[DFT-r2SCAN] Hf2Rh3In2 (R-3m): ε_2^inter(3 eV) = 11, ε_2^inter(5 eV) = 15
[DFT-HSE06] Cs2ZrP2 (cesium zirconium phosphide) (Ibam): computed band gap = 1.30 eV
[r2SCAN+U+rVV10 shifted to the HSE06 gap] C10H16CoO10 (P-1): direct absorption onset at α = 1 μm⁻¹ = 4.35 eV, computed onset–gap separation (E_onset − E_gap) = 0.22 eV, direct absorption onset at α = 10 μm⁻¹ = 4.50 eV, direct absorption coefficient at 589 nm = 0.00 per μm, limiting efficiency of a 0.5-micrometre-thick solar cell based on the direct absorption spectrum = 0.0 %
[DFT-HSE06] Ag3Co(NH3)2(CN)6 (C2/c): computed band gap = 4.69 eV
[DFT-r2SCAN] Pd-Ga compound Pd3Ga (I4/mcm): bulk modulus B_0 = 169 GPa
[DFT-HSE06] PmAg2PuO6 (promethium silver plutonium oxide) (R-3) (remark: 4f levels left out): computed minimum direct energy gap = 2.38 eV
[r2SCAN+rVV10] Cs3Y2Br9 (R-3c): ab-plane hole mass = 1.8 m_e, hole effective mass along the c axis = 2.4 m_e
[DFT-HSE06] IrSi3P3 (P2_1): computed band gap = 2.03 eV; vs experimental value: IrSi3P3 (Cm): smallest direct gap 1.8 eV (powder, diffuse reflectance)
[DFT-r2SCAN] Y4SnN3 (yttrium tin nitride) (P6_3/mmc): computed band gap = 0.00 eV
[DFT-r2SCAN] Ti-Pd-Zn-In compound TiPd2Zn2In (P-3m1): principal EFG component V_zz at the In site = -15.8 ×10²¹ V/m², In-site field-gradient asymmetry parameter = 0.00, magnitude of the In quadrupole coupling constant = 295 MHz, position of the highest-frequency peak in the indium NQR spectrum = 49.2 MHz
[r2SCAN+rVV10] RbKSiSe2S (C2/m): effective mass of electrons = 0.94 m_e
[r2SCAN+rVV10] Rb3NaU2Te6 (rubidium sodium uranium telluride) (C2/m): volume = 37.9 A^3/atom